First-principles data

* Al4N3P [Pm]: PET-OMat-S (machine-learned potential) formation energy per atom -1.02 eV/atom
* bcc K, -1% biaxial strain in the (001) plane: GGA-PBEsol basal-plane resistivity due to electron-phonon scattering at 300 K 5.811 μΩ-cm, ρ_ph(300 K) along c 5.749 μΩ-cm, EPC constant λ 0.130, electron MFP at 300 K 37.86 nm; vs lab value: unstrained K (Im-3m): resistivity 6.8 μΩ cm (293 K), resistivity 7.2 μΩ cm (polycrystal, 293 K, handbook value), electron–phonon coupling constant 0.11 (point-contact (transport-like) lambda, free-electron model, point-contact spectroscopy)
* Sc3PdNi2 [P4/mmm, #123]: vdW-DF density of states within about 0.2 eV of the Fermi energy 0.650 states/eV per atom
* Ba2AlTaO6 [Fm-3m, #225], on the lattice of Sr2AlTaO6: HSEsol calculated band-gap energy 5.16 eV
* Fe2AlSi2 [P-3m1, #164]: HSE06 hybrid DFT calculated band-gap energy 0.00 eV
* Rb2Na4Ag2SO3 [Pm]: r2SCAN+D3(BJ) calculated band-gap energy 2.08 eV
* Mg3SnTe4 [I-42m, #121]: mBEEF (remark: doubtful: it includes the strain energy of another functional's geometry) formation energy per atom -0.75 eV/atom
* HfNbRh6 [P4/mmm, #123]: PET-OMat-S (machine-learned potential) cell volume per atom 15.0 Å3/atom
* Mn2FeZn [P4/mmm, #123]: HSE06 hybrid DFT (remark: doubtful: the cell isn't fully relaxed) magnetic moment 2.68 μB/atom
* ordered Hf0.5Zr0.5B2 [P6/mmm, #191]: revTPSS cell volume per atom 9.9 Å3/atom
* La2W4SiGe3C2 [I4mm]: DFT-LDA calculated band-gap energy 0.00 eV
* MgCo5 [P-62m, #189]: r2SCAN meta-GGA (remark: doubtful: it relaxed to a cell whose proportions differ from the given one's by over 8%; without LO-TO splitting) highest Γ-point phonon frequency 347 1/cm
* PdAl2F6 [Fm-3m, #225], on the lattice of PdTl2F6: HSE06 hybrid DFT calculated band-gap energy 1.85 eV
* ordered Cd0.5Zn0.5GeO2 [Pm, #6]: GGA-PBEsol formation energy per atom -1.21 eV/atom
* Au2ZnGeSe4 [I-4, #82]: HSE06 hybrid DFT (remark: doubtful: the gap is so narrow that the bands may be inverted) m_e* 0.03 m_0
* ZrTi2Ni3Si3 [P3m1, #156], +3% biaxial strain in the (0001) plane, other dimensions held: r2SCAN meta-GGA lowest zone-center optical phonon frequency (negative if imaginary) 113.6 1/cm
* Na3AgCl3Br [Pm-3m, #221]: r2SCAN meta-GGA calculated band-gap energy 2.38 eV
* Sr3Hf2PbO9 [P-3m1, #164], on the lattice of Ba3Hf2PbO9: TM calculated band-gap energy 2.84 eV
* wurtzite SiC, +0.8% biaxial strain in the (11-20) plane: GGA-PBEsol (remark: without LO-TO splitting) highest Γ-point phonon frequency 810 1/cm; vs lab value: unstrained SiC (3-layer polytype, F-43m): highest zone-centre phonon 795 cm⁻¹ (Raman)
* Hf2ZnGa3 [R-3m, #166]: GGA-PBEsol elastic stiffness c33 259.5 GPa, elastic stiffness c44 88.84 GPa, ħω_p (directional average) 3.059 eV, in-plane Drude plasma frequency 3.145 eV, ħω_p,c 2.879 eV, product of resistivity and electron mean free path, averaged over directions 21.86 10⁻¹⁶ Ω m²
* Na2HgSiSSe3 [Cm]: r2SCAN meta-GGA formation energy per atom -0.82 eV/atom
* Sn3PbSi2 [Imm2, #44]: SG4 density of states within about 0.2 eV of the Fermi energy 0.083 states/eV per atom
* TiMoGe [Pmm2]: GGA-PBEsol K_0 185 GPa
* ZnLa2N2 [I4/mmm, #139]: GGA-PBEsol formation energy per atom -1.04 eV/atom